We ran DFT (LDA) on AgNiO$_{2}$ (C2/m) and found that its calculated E$_{g}$ is 0.00 eV.
We ran DFT-PBEsol on BaPbBiTaO$_{6}$ (Cm) and found that its calculated E$_{g}$ is 2.26 eV.
We ran DFT-HSE06 on CdPb3Sn2Se4Te2 (C2) and found that its calculated E$_{g}$ is 0.52 eV.
When RuCu2Al2 (P3m1) is calculated with MS2, the calculated E$_{g}$ is 0.00 eV.
When GeSi$_{2}$ (I4$_{1}$/amd) (+2% uniaxial strain parallel to [100]) is calculated with sX-LDA, the calculated E$_{g}$ is 0.55 eV.
When BaAu$_{2}$SiTe$_{3}$Se (Cm) (with the lattice vectors of BaAg$_{2}$SiTe$_{3}$Se) is calculated with DFT-HSE06 (remark: doubtful), the calculated E$_{g}$ is 0.40 eV.
When Pd$_{3}$In (Pm$\bar{3}$m) (+1.6% uniaxial strain parallel to [110]) is calculated with DFT-r2SCAN, the calculated E$_{g}$ is 0.00 eV.
We ran DFT-HSE06 on D019 Fe$_{3}$Sn (P6$_{3}$/mmc) and found that its calculated E$_{g}$ is 0.00 eV.
When YGaF$_{6}$ (Fm$\bar{3}$m) (under biaxial strain of -2% in the (001) plane) is calculated with DFT-PBEsol, the calculated E$_{g}$ is 6.90 eV.
When Sb$_{4}$SeTe$_{5}$ (C2/m) is calculated with HISS, the calculated E$_{g}$ is 0.00 eV.
We ran r²SCAN+SOC on TaPd2Ni (P4/mmm) and found that its calculated E$_{g}$ is 0.00 eV.
When Ta$_{3}$Pt$_{4}$ (I4/mmm) is calculated with HISS, the calculated E$_{g}$ is 0.00 eV.
We ran WC on RaMgPH (P3m1) (with the lattice vectors of RaMgAsH) and found that its calculated E$_{g}$ is 1.77 eV.
We ran DFT-HSE06 on TaCu$_{3}$ (Fm$\bar{3}$m) and found that its calculated E$_{g}$ is 0.00 eV.
When Zn2SnO4 (Pbam) is calculated with vdW-DF2, the calculated E$_{g}$ is 0.76 eV.
When Ga$_{4}$AlSb$_{3}$As$_{2}$ (Imm2) is calculated with evGW@r²SCAN, the calculated E$_{g}$ is 1.22 eV.
When Sn$_{3}$CSi (R3m) is calculated with DFT-HSE06, the calculated E$_{g}$ is 0.00 eV.
When NaAsTe2 (R-3m) is calculated with DFT-r2SCAN, the calculated E$_{g}$ is 0.99 eV.
When In$_{3}$AlP$_{3}$Sb (Pmm2) is calculated with r²SCAN50, the calculated E$_{g}$ is 3.46 eV.
We ran r²SCAN+rVV10 on Fe$_{2}$NiGa inverse Heusler alloy and found that its calculated E$_{g}$ is 0.00 eV.
We ran r²SCAN+D3(BJ)+SOC on ZrSn$_{2}$ (I4/mcm) and found that its calculated E$_{g}$ is 0.00 eV.
We ran DFT-HSE06 on Ga$_{7}$P$_{4}$Sb$_{3}$ (R3m) and found that its calculated E$_{g}$ is 0.28 eV.
As measured, NiTe2 (P-3m1) has a band gap of 0 eV (a metal, no gap). When NiTe2 (Pa-3) is calculated with HSE12, the calculated E$_{g}$ is 0.00 eV.
When KLa$_{2}$NbO$_{6}$ (C2/m) is calculated with TASK, the calculated E$_{g}$ is 5.08 eV.
Measurements on Mg3NSb (Pm-3m) find a smallest direct gap of 1.3 eV (film, 295 K, optical absorption onset). When Mg3NSb (Pm-3m) (at 10 GPa) is calculated with DD-r²SCANH, the calculated E$_{g}$ is 1.61 eV.
When AgIn$_{3}$As$_{2}$S$_{2}$ (P$\bar{4}$m2) (at 4.5 GPa) is calculated with DFT-r2SCAN, the calculated E$_{g}$ is 0.37 eV.
We ran r²SCANh on RbKPtC$_{2}$ (P3m1) and found that its calculated E$_{g}$ is 1.69 eV.
When Be$_{2}$Zn$_{2}$STe$_{3}$ (Pmm2) is calculated with HISS, the calculated E$_{g}$ is 2.63 eV.
When Cs$_{2}$NaLiZn$_{2}$Se$_{4}$ (C222) is calculated with GW (G0W0@PBEsol), the calculated E$_{g}$ is 2.91 eV.
When V$_{4}$NiZn (P4/mmm) is calculated with DFT-HSE06, the calculated E$_{g}$ is 0.00 eV.
We ran PBE0 on YGaAl3N5 (Imm2) (+0.5% biaxial strain in the (100) plane) and found that its calculated E$_{g}$ is 3.91 eV.
We ran DFT-HSE06 on PbGe (C2/m) (at 2 GPa) and found that its calculated E$_{g}$ is 0.00 eV.